Relaxed structures from a DFT study of P on Al's site in Al2O3 (R-3c)

They can include metastable forms and reference structures, such as a clean host or a free molecule. Learned potentials proposed many of the starting structures, and made any amorphous part.

A periodic cell (Al31O48P), relaxed in r2SCAN with forces of up to 0.20 eV/Å left:
80
Lattice="-4.7595 -8.2436 0 -9.5189 0 0 -4.7595 -2.7479 -8.6638" pbc="T T T"
Al -9.529 -8.213 -8.451
Al -11.863 -4.128 -8.451
Al -7.158 -4.15 -8.451
Al -14.276 -8.245 -8.417
O -13.364 -9.613 -7.578
O -8.55 -9.541 -7.626
O -15.917 -8.35 -7.578
O -11.164 -8.361 -7.58
O -13.547 -6.77 -7.578
O -8.786 -6.752 -7.588
O -10.97 -5.503 -7.588
O -6.211 -5.492 -7.58
O -13.503 -4.312 -7.626
O -8.794 -4.235 -7.588
O -11.174 -2.636 -7.58
O -6.498 -2.635 -7.627
P -4.757 -2.748 -6.865
Al -11.895 -6.87 -6.738
Al -7.139 -6.871 -6.738
Al -9.516 -2.751 -6.738
Al -9.517 -5.497 -6.258
Al -16.634 -9.612 -6.24
Al -11.913 -9.604 -6.241
Al -14.281 -5.519 -6.24
O -14.986 -9.729 -5.412
O -12.636 -8.12 -5.412
O -7.873 -8.133 -5.417
O -15.205 -6.887 -5.412
O -10.441 -6.863 -5.415
O -12.621 -5.604 -5.417
O -7.871 -5.616 -5.414
O -10.238 -4.014 -5.415
O -8.056 -2.756 -5.417
O -10.325 -9.673 -5.324
O -5.498 -4.112 -5.322
O -12.725 -2.709 -5.322
Al -14.276 -8.245 -4.568
Al -9.52 -8.227 -4.558
Al -11.879 -4.13 -4.558
Al -7.151 -4.135 -4.558
Al -11.899 -6.868 -4.091
Al -7.137 -6.875 -4.09
Al -9.512 -2.748 -4.091
Al -4.757 -2.75 -4.128
O -8.788 -6.978 -3.25
O -11.164 -5.386 -3.251
O -8.598 -4.126 -3.25
O -10.985 -8.223 -3.223
O -6.214 -8.25 -3.249
O -13.551 -6.98 -3.249
O -6.423 -5.405 -3.222
O -3.827 -4.117 -3.243
O -11.141 -2.863 -3.222
O -6.407 -2.869 -3.244
O -8.784 -1.26 -3.25
O -4.038 -1.259 -3.244
Al -9.517 -5.497 -2.407
Al -4.754 -5.492 -2.421
Al -7.134 -1.381 -2.42
Al -2.383 -1.376 -2.421
Al -14.276 -8.245 -1.925
Al -9.52 -8.247 -1.932
Al -11.897 -4.119 -1.932
Al -7.134 -4.124 -1.932
O -12.626 -8.356 -1.076
O -7.873 -8.358 -1.101
O -10.237 -6.76 -1.083
O -5.488 -6.762 -1.077
O -12.814 -5.49 -1.101
O -8.064 -5.489 -1.083
O -10.249 -4.244 -1.082
O -5.486 -4.232 -1.085
O -7.862 -2.645 -1.101
O -3.109 -2.64 -1.085
O -10.437 -1.375 -1.076
O -5.677 -1.377 -1.084
Al -11.88 -6.858 -0.261
Al -7.157 -6.863 -0.262
Al -9.514 -2.771 -0.261
Al -4.757 -2.749 -0.243
